[PBEsol] MgCd3S2Se2 in Cm, (010) face, 4.2 Å slab: surface energy = 0.4 J m⁻²
[PW91] Cs2PdHgI3Cl3 in Fmm2: reciprocal of the direction-averaged inverse hole effective mass = 0.891 m_0
[PBE] rock-salt BaTe in Fm-3m, (110) surface, 4.9 Å film: calculated band gap = 3.0 eV
[r2SCAN] hexagonal VSi2, (0001) face, 10.5 Å slab (remark: doubtful: it includes the strain energy of another functional's geometry): surface energy = 2.1 J m⁻²
[PBE] Bi2O2S in I4/mmm, point defect V_Bi^×, 25-atom supercell, elemental reference states (remark: doubtful: it includes the strain energy of another functional's geometry): energy of formation = 4.6 eV
[WC] WGeSi in P4/mmm, (110) face, 9.2 Å slab: workfunction = 4.5 eV
[PBEsol+D3(BJ)] Zn3GeO4 in R3m, (11-20) surface, 6.8 Å film: electron affinity (EA) = 4.4 eV
[PBE+D3(BJ)] VSe2 in P-3m1, nanosheet, number of layers: 4 (remark: not the ground state): workfunction = 5.0 eV; vs lab value: VSe2 (P-3m1): work function = 5 eV (film, 1 layer, 300 K, synchrotron photoemission)
[WC] ordered Al0.25In0.75P in P-43m: GH = 34.55 GPa, E_VRH = 89.10 GPa, formation energy referenced to the F-43m phases of AlP and InP = 7.914 meV per atom, Voigt-Reuss-Hill Poisson ratio ν_VRH = 0.289, Vickers hardness HV from an empirical formula = 5.217 GPa, speed of sound (longitudinal, polycrystalline) = 5.266 km s⁻¹
[r2SCAN+D3(BJ)] Bi3SbS2Te2Se2 in Cm: reciprocal of the direction-averaged inverse hole effective mass = 0.230 m_0, formation energy referenced to the Cm phases of Bi3SbS2Te4 and Bi3SbS2Se4 = -12.63 meV per atom
[r2SCAN] Ga2NP in P3m1, (11-20) face, 3.5 Å slab: surface energy = 0.3 J m⁻²
[WC] ordered InP0.6As0.4 in I-4m2, (100) face, 8.6 Å slab: ionization potential = 5.0 eV
[LDA] full-Heusler MnRh2Sn, (110) face, 4.4 Å slab: average DOS within approximately ±0.2 eV of the Fermi level = 0.786 states/eV per atom, DOS spin polarization near EF = 32.43 %, largest single-site spin moment (m_max) = 3.651 μB
[MACE-MPA-0 (machine-learned potential)] spinel ZnGa2O4: average volume per atom = 11 Å³/atom
[mBJ] ZnS in R3m, point defect Se_S (site 1 of 4), on 1 of 16 sublattice sites: calculated width of the largest electronic gap close to EF = 3.523 eV, calculated energy of the lowest unoccupied state relative to the highest occupied state = 3.523 eV; vs lab value: undoped ZnS (sphalerite, F-43m): band gap = 3.7 eV (0 K)
[PBEsol] PdAs2, film with its surfaces parallel to the (001) planes, approximately 9 Å thick, with P on the outermost As sites: average nearest-neighbor distance = 2.329 Å, height difference Δz between the highest and lowest atoms = 5.906 Å, nearest-neighbor distance between a substituted site and the rest of the film = 2.280 Å